HSE gives PtCuAl6 (P4/mmm) a density of states within about 0.2 eV of the Fermi energy of 0.331 states/eV per atom.
PET-OMat-S (machine-learned potential) predicts that Ta2Hf2MoP5 (P-6m2) has a lowest q = 0 optical phonon frequency ν_opt (minus sign if imaginary) of 70.32 1/cm.
HSE gives SnFBr (P2_1/m) a calculated E_gap of 2.90 eV.
HSE gives KAgPbF6 (P312) an elastic modulus C33 of 17.81 GPa, an elastic modulus C44 of 9.24 GPa, a ν (Hill average) of 0.324, a longitudinal sound speed in the polycrystalline material of 2.649 km s⁻¹, a vt (polycrystal) of 1.352 km s⁻¹ and a Debye temperature ΘD from the average sound velocity of 167.2 K.
r²SCAN gives NaLuS2 (R-3m) (-1.5% biaxial strain in the (0001) plane) a volume of 21.2 A^3/atom. Measurements on unstrained NaLuS2 (R-3m) find a volume of 21.69 Å³/atom (300 K, diffraction).
GGA-PBEsol predicts that Zn5CdS2Se4 (P1) has a volume of 22.1 A^3/atom.
ωB97X predicts that cesium lead bromide (CsPbBr3) (R-3c) ((0001) plane strained biaxially by -3%) has a calculated E_gap of 6.53 eV.
HSE predicts that MnO (P63mc) (remark: not the ground state) has a volume of 13.7 A^3/atom. In experiments on MnO (Fm-3m), the volume is 10.99 Å³/atom (diffraction).
DFT-LDA predicts that InF (I4/mmm) has a calculated smallest valence-to-conduction band gap at the same k-point of 1.785 eV.
GGA-PBEsol gives PbSWO6 (P3) a ΔEf of -1.64 eV per atom.
r²SCAN predicts that CsRbGe2F6 (Pm) (remark: doubtful) has a conduction-band effective mass of 3.21 mₑ.
r²SCAN gives Ni3Ag3O4 (R-3m) a volume of 14.5 A^3/atom.